First-principles data

MnSb2 (space group Pnnm)
functional: LDA
ΔHf: 0.0 eV/atom

trigonal Cs3Ag(CN)2 (space group P-3m1, #164)
functional: HSE06
calculated electronic band gap: 2.6 eV

hexagonal VMoC2 (space group P63/mmc, #194)
functional: r2SCAN
net spin moment: 0.3 Bohr magnetons per atom

hexagonal UMoP (space group P-62m, #189)
functional: the learned potential PET-OMATPES, at its own relaxed structure and not DFT's
MLIP-relaxed volume: 17.80 Å³ per atom
ML-potential formation energy at its own relaxed geometry: -0.634 eV/atom
MLIP hull distance at the MLIP-optimized geometry: 251 meV per atom

tetragonal GeIrO4 (space group P-421m, #113)
functional: r2SCANh
highest magnetic moment on any atom: 0.37 μB
magnetization: 0.00 T
E(lowest non-FM order) − E(FM): -31 meV per magnetic atom

ZrBe2Si2 (space group P-3m1)
functional: r2SCAN
calculated electronic band gap: 0.0 eV

tetragonal CrVTcO6 (space group P42nm, #102)
functional: r2SCAN+U
bulk modulus B: 246 GPa

cubic Cs2KYF6 (space group Fm-3m, #225)
functional: r2SCAN0
calculated Eg (direct): 10.09 eV
ρ_calc: 4.06 g/cm3
E_compound − E_competing phases: -15 meV per atom

orthorhombic CaY2Ir (space group Pnma, #62)
functional: r2SCAN
cell volume per atom: 28 Å³ per atom

orthorhombic CeTi2N4 (space group Cmcm, #63)
functional: PBE
ρ_calc: 6.11 g/cm3
E_compound − E_competing phases: 54 meV per atom
cohesive energy of the solid: 6.53 eV/atom
density of states at the Fermi level: 0.10 per eV per atom

LiNiFeV2O8 (space group P1)
functional: r2SCAN+U
cell volume per atom: 11 Å³ per atom

trigonal Ba3HgTa2O9 (space group P-3m1, #164)
functional: an optimally tuned hybrid (PBE-based)
tuned short-range exact-exchange admixture: 22.2 %
spread of the Wannier function used for tuning: 1.45 Å²

tetragonal U2O2Te (space group I4/mmm, #139)
functional: r2SCAN
bulk modulus B: 76 GPa

monoclinic Cs2Cu4ClF11 (space group C2, #5)
functional: r2SCAN
cell volume per atom: 16 Å³ per atom

orthorhombic CsNiPdF5 (space group Imma, #74)
functional: r2SCAN+U
cell volume per atom: 16 Å³ per atom

orthorhombic Pb2Cu5O8 (space group Imm2, #44)
functional: r2SCAN
calculated Eg (direct): 0.31 eV

Na6Cu9(PO4)8 (space group P-1)
functional: r2SCAN
ρ_calc: 3.89 g/cm3
E_compound − E_competing phases: -9 meV per atom
cohesive energy of the solid: 4.81 eV/atom

tetragonal Ca2CoRu3B4 (space group P-4m2, #115)
functional: r2SCAN
net spin moment: 0.0 Bohr magnetons per atom

Rb4Pb2Zr3O7 (space group P-1)
functional: r2SCAN
cell volume per atom: 26 Å³ per atom

hexagonal Ti3Co3SiB2 (space group P-62m, #189)
functional: r2SCAN
cell volume per atom: 11 Å³ per atom

trigonal V2OBr2 (space group P-3m1, #164)
functional: r2SCAN+rVV10
net spin moment: 0.0 Bohr magnetons per atom

cubic Sc3TlB (space group Pm-3m, #221), compare: mixture
functional: LDA
volume in the local-density approximation: 19.20 Å³ per atom
energy of formation ΔEf (DFT-LDA): -0.403 eV/atom
experimental value: volume = 18.47 Å³/atom (diffraction)

Sm2MnO4 (space group I4/mmm)
functional: r2SCAN+U
ΔHf: -3.2 eV/atom

monoclinic Ag3VF6 (space group C2/m, #12)
functional: r2SCAN+U
cell volume per atom: 15 Å³ per atom